Task: estimate the HSE result for hexagonal dilithium peroxide (biaxially strained by +0.8% in the (10-10) plane).
Answer: calculated minimum direct energy gap 4.168 eV
In experiments on unstrained LiO (P63/mmc), the optical gap is 3.0 eV (powder, 295 K, UV/Vis diffuse reflectance).

Q: What does HSE give for B27 titanium monosilicide (shear strain of +2.25% between the [100] and [010] directions) (remark: without LO-TO splitting)?
A: The highest optical phonon frequency at Γ is 475 cm⁻¹.

Q: What does r²SCAN+SOC give for rhombohedral ordered MgSe0.75Te0.25 (R3m) (remark: doubtful: it includes the strain energy of another functional's geometry)?
A: The formation energy from the elements is -1.3 eV atom⁻¹.

Task: estimate the r²SCAN result for hexagonal intermetallic MgScRu (P-62m).
Answer: formation energy from the elements -0.2 eV atom⁻¹

Q: What does r²SCAN give for PtRhB2 (I-4m2) (at 1.5 GPa)?
A: The volume change is -0.815 %.

Task: estimate the rVV10 result for monoclinic TiSnS3Se (Pm) (P = 8 GPa).
Answer: density of electronic states g(E) within roughly 0.2 eV on either side of the Fermi level 0.244 states/eV per atom

Task: estimate the GGA-PBEsol result for tetragonal double perovskite strontium zinc tungstate.
Answer: static dielectric constant 30
Experiment gives Sr(Zn0.5W0.5)O3 (alloy, P21/c) a static permittivity of 27.5 (ceramic, at 7.0 GHz).

Task: estimate the BEEF-vdW result for cubic Cs2CdSnBr6 (cesium cadmium tin bromide) (Fm-3m).
Answer: atomic volume 39 Å^3/atom